{"compound": "monoclinic Ba₂LaNbO₆", "space_group": "C2/m", "system": "Ir replacing Nb, sublattice concentration 1/4", "method": "HISS", "remark": "doubtful: differences from other cells or methods may come from unequal k-meshes, smearings or other settings", "maximum atom-resolved spin moment [μ_B]": 1.126}
{"compound": "wolframite-type nickel molybdate", "method": "PBEsol", "remark": "not the ground state", "maximum atom-resolved spin moment [μ_B]": 1.476, "experimental value": "NiMoO4 (C2/m): ordered moment = 1.45 μB (for Ni, 1.5 K, neutron powder diffraction)"}
{"compound": "monoclinic V₅S₈ (pentavanadium octasulfide)", "space_group": "C2/m", "method": "BEEF-vdW", "remark": "doubtful: the moment doesn't fit the electron count, so bands are partly filled on this k-mesh", "maximum atom-resolved spin moment [μ_B]": 1.709, "experimental value": "ordered moment = 1.5 μB (for V, neutron diffraction)"}
{"compound": "cubic AsCrTe", "space_group": "P2₁3", "method": "HISS", "maximum atom-resolved spin moment [μ_B]": 3.219}